- TaNbAsP (Imm2, No. 44): LDA (remark: doubtful: it includes the strain energy of another functional's geometry) formation energy per atom -0.9 eV atom⁻¹
- Al₅In₃P₄As₄ (P1, No. 1): PBE formation energy per atom -0.4 eV atom⁻¹
- MgGeO₂ (P2₁/m, No. 11): PBE+D3(BJ) formation energy per atom -1.7 eV atom⁻¹
- NaTaO3 (R-3): LDA (remark: doubtful: it includes the strain energy of another functional's geometry) formation energy per atom -2.9 eV atom⁻¹ [expt.: NaTaO3 (orthorhombic perovskite, Pnma): formation enthalpy -1378 kJ/mol (powder, 298 K, oxide melt solution calorimetry with thermochemical cycle)]
- Bi₂FeRuO₆ (bismuth iron ruthenium oxide) (R3, No. 146): PBEsol (remark: doubtful: it includes the strain energy of another functional's geometry) formation energy per atom -1.1 eV atom⁻¹
- CdBi₂O₆ (cadmium bismuth oxide) (Pmn2₁, No. 31): r2SCAN formation energy per atom -0.9 eV atom⁻¹
- Sn₄Se₇S (P3m1, No. 156): r2SCAN+rVV10 formation energy per atom -0.5 eV atom⁻¹
- AlGa₃P₄ (aluminum gallium phosphide) (P-43m, No. 215): SCAN formation energy per atom -0.5 eV atom⁻¹